First-principles data

formula	space group	measured	theory	result
Zn2BaO3	Immm, orthorhombic	-	r²SCAN	calculated E_g (direct) 2.62 eV
KAs4O6N3	P6/mmm, hexagonal	-	HSE06	calculated E_g (direct) 4.46 eV; bandgap calculated with spin–orbit coupling (SOC) 4.02 eV; mass per unit volume 3.37 g/cc; energy above the convex hull of competing phases 126 meV/atom
CaMnO3	Pnma	band gap = 1.55 eV (onset of optical conductivity)	HSE06	calculated E_g (direct) 2.59 eV
SrAl2S4 (strontium thioaluminate)	Cccm, orthorhombic	-	HSE06	calculated E_g (direct) 5.02 eV; bandgap calculated with spin–orbit coupling (SOC) 5.00 eV